Calculated properties

SCAN gives Cs1 N2 P1 in Fd-3m a calculated smallest valence-to-conduction band gap at the same k-point of 3.120 eV.

HSE06 predicts that Bi1 K2 Na1 in P6_3/mmc has a calculated smallest valence-to-conduction band gap at the same k-point of 0.380 eV.

PBEsol predicts that osmium tetraphosphide in C222_1 (remark: doubtful) has a static dielectric constant ε_0 of 23.4.

TM gives Br1 I1 Mg4 N2 in R-3m a ΔH_f of -0.93 eV/atom.

MS2 predicts that Ge1 Hf1 Ir1 Li1 in F-43m has a calculated smallest valence-to-conduction band gap at the same k-point of 1.705 eV.

HSE06 predicts that La2 O5 Se1 in Aem2 (at 2 gigapascals) has a calculated smallest valence-to-conduction band gap at the same k-point of 4.815 eV.

Measurements on BP (F-43m) find a volume of 11.77 Å³/atom (diffraction). PBEsol gives zinc blende boron phosphide a cell volume per atom of 11.6 Å³ per atom.

r2SCAN gives Pt2 Rh1 Zn1 in I-4m2 a calculated band gap E_g of 0.00 eV.

optB86b-vdW gives Ga1 Mn1 O3 in P6_3/mmc a net spin moment of 0.80 Bohr magnetons per atom.

LDA predicts that Ge5 Si1 in Imm2 has a calculated band gap E_g of 0.50 eV.

HISS gives ilmenite-type zinc metastannate in R-3 (under uniaxial strain of +1.2% in the [0001] direction) a lowest optical phonon frequency at Γ (imaginary shown as negative) of 116.4 cm-1.

PBEsol gives C3 Nb2 Ta1 in P4/nmm a DOS within ~0.4 eV of E_F of 0.338 states/eV per atom, a shear modulus (VRH average) of 214.0 GPa, a Young's modulus (Voigt–Reuss–Hill average) of 527.4 GPa, a C11 of 605.2 GPa, a C12 of 260.6 GPa and a C13 of 128.4 GPa.

OFR2 gives La1 N1 Rh2 Si2 in I4/mmm a ΔH_f of -1.21 eV/atom.

HSE06 gives Al1 As2 In3 Sb2 in Pmm2 a calculated smallest valence-to-conduction band gap at the same k-point of 0.401 eV.

MS2 predicts that Cd6Te3S2Se in Cm (remark: doubtful: it includes the strain energy of another functional's geometry) has a ΔH_f of -0.48 eV/atom.

HSE06 gives NbGeP in P4/nmm a cell volume per atom of 15.8 Å³ per atom.